{"formula": "BiO(IO3)", "sg": "#29", "xc": "r2SCANh", "theoretical band gap [eV]": 3.66, "lab value": "optical gap = 3.13 eV (orthorhombic, powder, indirect, Tauc plot, UV-vis diffuse reflectance)"}
{"formula": "Cs2Hg6S7", "sg": "#102", "case": "lattice parameters and atomic positions from r2SCAN+rVV10", "xc": "HSE06", "theoretical band gap [eV]": 1.53, "lab value": "band gap = 1.64 eV (direct)"}
{"formula": "hexagonal LaBr3", "sg": "P63/m", "xc": "PBE0", "theoretical band gap [eV]": 5.38, "lab value": "band gap = 5.9 eV"}
{"formula": "CsDyCdSe3", "sg": "#63", "case": "lattice parameters and atomic positions from r2SCAN+rVV10", "xc": "B3LYP", "remark": "4f levels left out", "theoretical band gap [eV]": 3.45, "lab value": "band gap = 2.57 eV (single crystal, (010) face)"}